Computed values

Calculations on HoMnO3 (P63cm) with rVV10 yield a volume per atom of 12.6 Å³ per atom. Experimentally, HoMnO3 (P63cm) has a volume of 12.43 Å³/atom (diffraction).
With revTPSS, we obtain for NiO4W (P2/c) a volume per atom of 10.6 Å³ per atom. Measurements on it find a volume of 10.65 Å³/atom (diffraction).
Calculations on HfRh3 (Pm-3m) with DFT (r2SCAN) yield a volume per atom of 15.0 Å³ per atom. When it is measured, the volume is 14.96 Å³/atom (diffraction).
With r²SCANh, we obtain for Si2U (I4_1/amd) a volume per atom of 19.0 Å³ per atom. When Si2U (I41/amd) is measured, the volume is 18.14 Å³/atom (diffraction).
With r²SCAN0, we obtain for BaTm2CuO5 (Pnma) a volume per atom of 13.0 Å³ per atom. In experiments on it, the volume is 13.28 Å³/atom (diffraction).
With HSEsol, we obtain for Ba3Ho2P4S16 (Pbcn) a volume per atom of 24.3 Å³ per atom. In the lab, it shows a volume of 24.58 Å³/atom (293 K, diffraction).
Calculations on SSiZr (P4/nmm) with RPBE yield a volume per atom of 17.5 Å³ per atom. Experiment gives it a volume of 16.95 Å³/atom (diffraction).
Calculations on tetragonal BaC2 (I4/mmm) with vdW-DF-cx yield a volume per atom of 22.4 Å³ per atom.
With PBE+D3, we obtain for PdSe (P4_2/mbc) a volume per atom of 19.8 Å³ per atom. Experimentally, it has a volume of 19.50 Å³/atom (153 K, diffraction).
With B3LYP, we obtain for B6Nd (Pm-3m) a volume per atom of 10.1 Å³ per atom. Experiment gives it a volume of 10.05 Å³/atom (diffraction).
Calculations on celestine (O4SSr) (Pnma) with BEEF-vdW yield a volume per atom of 13.7 Å³ per atom. In the lab, it shows a volume of 12.79 Å³/atom (diffraction).
With PBE+D3, we obtain for hcp Cd a volume per atom of 21.2 Å³ per atom. In experiments on it, the volume is 21.59 Å³/atom (diffraction).